Computed values

Ag$_6$NiGe$_2$O$_6$ in P-31m; r2SCAN; volume 13.0 Å³ per atom
Ge$_4$WO$_{11}$ in P-1; r2SCAN; volume 9.8 Å³ per atom
ordered FeSe$_{1.5}$S$_{0.5}$ in P2$_1$; r²SCAN+rVV10; volume 15.5 Å³ per atom
BN in Amm2; HSE06; volume 7.9 Å³ per atom [experimental value: BN (F-43m): volume 5.91 Å³/atom (diffraction)]
CaNi$_2$O$_4$ in Pnma; r²SCAN+U; volume 9.9 Å³ per atom
GaAl3O6 in Cm; HSE06; volume 9.6 Å³ per atom
Zr3O2 in R-3c; r2SCAN; volume 14.4 Å³ per atom
BiP in C2/m; PBEsol; volume 28.0 Å³ per atom
SbNF10 in P4/n; r²SCAN+rVV10; volume 13.2 Å³ per atom
Ti4ZnB6 in P-6m2; r2SCAN; volume 10.1 Å³ per atom
InO in Pbca; r2SCAN; volume 19.5 Å³ per atom
MgScGaTiO$_6$ in R3; r2SCAN; volume 10.4 Å³ per atom
beta-MoB2 in R-3m; r2SCAN; volume 9.1 Å³ per atom [experimental value: MoB2 (P6/mmm): volume 8.14 Å³/atom (diffraction)]
CuBe$_2$BS$_4$ in I-42m; r2SCAN; volume 14.2 Å³ per atom
Sn4O7 in P21/c; r2SCAN; volume 13.3 Å³ per atom
NiAlSi in F-43m; r2SCAN; volume 13.7 Å³ per atom